| crystal | symmetry | system | functional | result | experimental value |
|---|---|---|---|---|---|
| YCuTe2 | P-3m1 | - | B1WC | calculated VBM–CBM gap 1.0 eV | band gap 0.6 eV (low-temperature trigonal, ceramic) |
| Fe7Co2 | P-3m1 | biaxial ε_∥ = +0.5%, (0001) plane | optPBE-vdW | cell volume per atom 12 Å3/atom | - |
| ScOs2 | Fd-3m | - | HSE06 | near-Fermi-level density of states (DOS, window half-width ≈ 0.2 eV) 0.726 states/eV per atom | - |
| NiCo6Ge | P-6m2 | biaxial ε_∥ = -1.5%, (0001) plane | HSE06 | calculated VBM–CBM gap 0.0 eV | - |
| In2SnF4 | I4/mmm | - | rev-vdW-DF2 | median energy of optical transitions 3.924 eV | - |
| Sn2Ge3SSe4 | R3m | - | r²SCAN | formation enthalpy -0.3 eV atom⁻¹ | - |
| Ti3MoAl2 | P-3m1 | +0.75% uniaxial strain along [0001] | PET-OMAD-S (machine-learned potential) | E(ε) − E(0) 0.539 meV per atom; applied uniaxial stress (σ > 0 for tension) 1.516 GPa | - |
| Sc3UCo6Ge2 | P3m1 | +1% biaxial strain in the (0001) plane | r²SCAN | near-Fermi-level density of states (DOS, window half-width ≈ 0.4 eV) 0.944 states/eV per atom; E(ε) − E(0) 2.429 meV per atom; average in-plane normal stress (+ tensile, − compressive) 2.652 GPa | - |
| Cd3Be5S4Se4 | P3m1 | - | r²SCAN | direction-averaged hole mass m_h (harmonic mean) 0.445 m0 | - |
| La4GeAsTe2 | P2/m | - | HSE06 | min. optical phonon freq. at Γ (imag. as negative) 67.60 cm^-1 | - |
| Sr2CuPd3P4 | P-4m2 | - | PET-OMat-S (machine-learned potential) | cell volume per atom 18 Å3/atom | - |
| K2PdSe2 | Cmc21 | - | MACE-MPA-0 (machine-learned potential) | arithmetic mean of the Voigt and Reuss shear moduli 9.35 GPa; Young's modulus (Voigt–Reuss–Hill average) 24.96 GPa; polycrystalline Poisson's ratio ν (Hill average) 0.334; speed of sound (longitudinal, polycrystalline) 3.090 km/s; aggregate shear-wave velocity V_S 1.543 km/s; Debye temperature Θ_D from the average sound velocity 167.8 K | - |